Simulation summary

PET-OMat-S+D3(BJ) (machine-learned potential) gives an iodine dopant on a bromine site in SbSeBr (Pnma, orthorhombic) (substitution level 1/8) a substitution energy E_sub of 0.3 eV.

r2SCAN predicts that a phosphorus dopant on an oxygen site (next to 1 Ti and 2 Zr) in ordered Zr0.5Ti0.5O2 (Pmc21, orthorhombic) (substitution level 1/16) has a total magnetic moment per cell of 1 Bohr magnetons and a maximum local spin moment of 0.451 Bohr magnetons.

PET-OMat-S (machine-learned potential) predicts that Ta4HfNbC6 (Cmmm, orthorhombic) has a volume of 11 A^3/atom.

WC predicts that ScIn2GaO6 (R3) has a conduction-band effective mass of 0.26 m0.

PBE gives InSb a volume of 37 A^3/atom. As measured, it has a volume of 33.98 Å³/atom (diffraction).

PBE predicts that a neutral lithium vacancy (next to 4 Fe and 5 P) in Li4MoFe3P4 (Amm2, orthorhombic) (24-atom supercell) has a density of states within about 0.4 eV of the Fermi energy of 0.537 states/eV per atom, a spin polarization P close to the Fermi level of -32.08 %, a total magnetic moment per cell of 6.33 Bohr magnetons and a maximum local spin moment of 1.457 Bohr magnetons.

SCAN predicts that an aluminum dopant on a carbon site (site 1 of 2) in CSi3 (P3m1, trigonal) (substitution level 1/8) (remark: doubtful: it includes the strain energy of another functional's geometry) has a substitution energy E_sub of 1.6 eV.

r2SCAN+rVV10 predicts that SbGaSe2Te (Pm, monoclinic) has a density of states within about 0.4 eV of the Fermi energy of 0.274 states/eV per atom.